Simulation summary

At the BEEF-vdW level, I substituting for Se (site 1 of 3) in Cs2GeSe3 (C2/m) (1 in 18) shows a calculated widest band gap in the vicinity of the Fermi level of 1.132 eV and a calculated HOMO-LUMO energy gap ΔEHL of 0.150 eV.
Measurements on undoped Sc2O3 (Ia-3) find a band gap of 6.0 eV (approximate). At the DFT-HSE06 level, a Cr atom occupying a Sc lattice site (site 3 of 3) in B-type scandium sesquioxide (substitution level 1/12) shows a calculated widest band gap in the vicinity of the Fermi level of 4.620 eV, a calculated HOMO-LUMO energy gap ΔEHL of 4.620 eV, a net spin magnetic moment per cell of 3 Bohr magnetons and a maximum local spin moment of 2.591 Bohr magnetons.
Experiment gives SrAl4O7 (C2/c) an optical gap of 5.11 eV (powder, doped with 15% Dy3+, combustion synthesis, UV absorption). According to DFT-r2SCAN, a Hg atom occupying an Al lattice site (site 1 of 2) in SrAl₄O₇ (strontium dialuminate) (C2/c, No. 15) (substitution level 1/16) has a calculated widest band gap in the vicinity of the Fermi level of 3.620 eV and a calculated HOMO-LUMO energy gap ΔEHL of 0.502 eV.
When undoped AlAs (F-43m) is measured, the band gap is 2.16 eV (approximate). According to DFT-HSE06, a neutral As vacancy in wurtzite AlAs (P63mc) (48-atom cell) has a calculated widest band gap in the vicinity of the Fermi level of 1.205 eV, a calculated HOMO-LUMO energy gap ΔEHL of 0.603 eV, a net spin magnetic moment per cell of 1 Bohr magnetons and a maximum local spin moment of 0.128 Bohr magnetons.
At the DFT-HSE06 level, Al₇As₂Sb₅ (Cm, No. 8) shows a calculated widest band gap in the vicinity of the Fermi level of 1.020 eV and a calculated HOMO-LUMO energy gap ΔEHL of 1.020 eV.
In the lab, undoped BP (phase not stated) shows a band gap of 2.1 eV (indirect, approximate). At the DFT-HSE06 level, Sn substituting for B in wurtzite BP (P63mc) (4.17% Sn) shows a calculated widest band gap in the vicinity of the Fermi level of 1.440 eV and a calculated HOMO-LUMO energy gap ΔEHL of 0.000 eV.
At the DD-r2SCANH level, a Hf atom occupying a Zr lattice site in ZrSnSe₄ (Cmc2₁, No. 36) (substitution level 1/6) shows a calculated widest band gap in the vicinity of the Fermi level of 1.254 eV and a calculated HOMO-LUMO energy gap ΔEHL of 1.254 eV.
According to TPSS, a P atom occupying an O lattice site in BiSeO (I4/mmm, No. 139) (substitution level 1/10) has a calculated widest band gap in the vicinity of the Fermi level of 0.522 eV and a calculated HOMO-LUMO energy gap ΔEHL of 0.000 eV.
Experiment gives undoped Cu3V2O8 (P-1) a band gap of 2.18 eV (powder, diffuse reflectance). According to DFT-HSE06, a Nb atom occupying a vanadium lattice site in mcbirneyite (copper(II) orthovanadate) (substitution level 1/4) has a calculated widest band gap in the vicinity of the Fermi level of 2.848 eV, a calculated HOMO-LUMO energy gap ΔEHL of 2.848 eV, a net spin magnetic moment per cell of 6 Bohr magnetons and a maximum local spin moment of 0.758 Bohr magnetons.
At the DFT-HSE06 level, neutral antisite Te on the S sublattice (site 1 of 4) in a sheet of Sb₆S₄Te₅ (30-atom supercell) shows a calculated widest band gap in the vicinity of the Fermi level of 1.184 eV and a calculated HOMO-LUMO energy gap ΔEHL of 1.184 eV.
At the r2SCAN50 level, wurtzite-stannite copper zinc tin sulphide (remark: doubtful) shows a calculated widest band gap in the vicinity of the Fermi level of 3.960 eV.
At the LAK level, an Ir atom occupying a Ni lattice site in BaNiO₂ (Cmcm, No. 63) (doped with 25% iridium) (remark: doubtful) shows a calculated widest band gap in the vicinity of the Fermi level of 0.459 eV.
According to DFT-HSE06, a Lu atom occupying a Sc lattice site in ScTaCo₂Bi₂ (Pmn2₁, No. 31) (substitution level 1/4) has a calculated widest band gap in the vicinity of the Fermi level of 1.070 eV and a calculated HOMO-LUMO energy gap ΔEHL of 1.070 eV.
According to DFT (LDA), Al substituting for Cd (site 3 of 4) in Cd4ZnSeTe4 (Cm) (8.33% Al) has a calculated widest band gap in the vicinity of the Fermi level of 0.474 eV and a calculated HOMO-LUMO energy gap ΔEHL of 0.000 eV.
At the rVV10 level, neutral antisite Si on the Zn sublattice in ZnSiN₂ (zinc silicon nitride) (R3m, No. 160) (28-atom supercell) shows a calculated widest band gap in the vicinity of the Fermi level of 1.240 eV and a calculated HOMO-LUMO energy gap ΔEHL of 1.240 eV.
Measurements on undoped CaF2 (Fm-3m) find a band gap of 12.0 eV (approximate value). According to DFT-HSE06, Nb substituting for Ca in CaF2 (Fm-3m) (12.5% Nb) has a calculated widest band gap in the vicinity of the Fermi level of 6.731 eV.